DFT results

Crystal, Symmetry, System, observed, Functional, Remark, Result
C2H8FN4O4P, "Cc, #9", -, -, PET-MAD-S 1.6+D3(BJ) (machine-learned potential), without LO-TO splitting, highest zone-center phonon 3575 cm-1
Fe1 Ga1 Mo1, "I4mm, #107", -, -, BLYP, doubtful, volume 14 Å³/atom
Nb1 S5 Se3 Sn3, "Cm, #8", -, -, PET-MAD-S 1.6 (machine-learned potential), -, volume 25 Å³/atom
Cu1 H2 Na1 S2, "Pm, #6", -, -, SCAN, -, electron effective mass 0.35 m_e
Ru1 Ta2, "P-3m1, #164", -, -, revTPSS, doubtful: it includes the strain energy of another functional's geometry, formation energy -0.3 eV/atom
Fe3 Pd4 Ru1 Sc8, "I4/mmm, #139", at 9 GPa, -, r²SCAN, -, volume 16 Å³/atom
Fe1 Mn3 Nb4, "Pmmm, #47", +0.8% biaxial strain in the (010) plane, -, PET-OMat-S (machine-learned potential), -, "energy relative to the unstrained cell 1.589 meV/atom; mean in-plane stress, positive in tension 2.217 GPa"
Cs2 H1 K1 O8 Te2, "C2/m, #12", -, -, HSE06, -, formation energy -1.2 eV/atom
Pd8Sn3, C2/m, +3% uniaxial strain along [100], -, r2SCAN+D3(BJ)-ATM, -, "energy relative to the unstrained cell 3.009 meV/atom; uniaxial stress, positive in tension 2.119 GPa"
Bi1 I4 Te2, "P-1, #2", -, -, r2SCAN+D3(BJ), doubtful, hole mass (harmonic mean over directions) 0.857 m_e
Al1 B1 Ga4 N6, "R3, #146", -, -, r2SCAN+rVV10, -, volume 10 Å³/atom
Cr4 S8 Sn1, "F-43m, #216", spins parallel, -, r2SCAN-L, -, volume 20 Å³/atom
Ir7 V1, "P-6m2, #187", -, -, optB86b-vdW, -, density of states within about 0.2 eV of the Fermi level 0.886 states/eV per atom
Ag1 Al4 Ni3, "P4/mmm, #123", -, -, r2SCAN+rVV10, -, volume 13 Å³/atom
CoP2O6, P-31m, -, CoP2O6 (C2/c): volume 11.84 Å³/atom (diffraction), optPBE-vdW, not the ground state, volume 9 Å³/atom
Ca1 F2, "Fm-3m, #225", -0.5% uniaxial strain along [111], -, mBJ, -, electron effective mass 3.30 m_e
La5 Pb3 Zn1, "P6_3/mcm, #193", "+1.6% biaxial strain in the (0001) plane, other dimensions held", -, r²SCAN, -, "density of states within about 0.4 eV of the Fermi level 1.024 states/eV per atom; energy relative to the unstrained cell 6.798 meV/atom; mean in-plane stress, positive in tension 2.023 GPa"
TiRuCoAl, Pmmm, -, -, LDA, -, lowest optical phonon at the zone centre (negative if imaginary) 202.4 cm⁻¹
Ag1 Cu1 F2 S2 Sr2, "P-4m2, #115", -, -, TASK, doubtful, hole mass (harmonic mean over directions) 1.393 m_e
Pd2 Si2 Ti1 Zr1, "P-4m2, #115", P-4m2 order with 67% unlike pairs, -, GGA-PBEsol, -, volume 18 Å³/atom
C2 Hf1 N5 Nb6, "Imm2, #44", at 12 GPa, -, r²SCAN, -, density of states within about 0.4 eV of the Fermi level 0.388 states/eV per atom
Hf1 N1, "P6_3/mmc, #194", -0.75% uniaxial strain along [0001], -, GGA-PBEsol, doubtful, mean Fermi velocity 5.090 10⁵ m/s
Nb1 Rh5, "Cmmm, #65", -, -, GGA-PBEsol, -, volume 14 Å³/atom
Cl1 O3 Rb1 U1, "P2_1/m, #11", -, -, HSE06, -, theoretical band gap 3.8 eV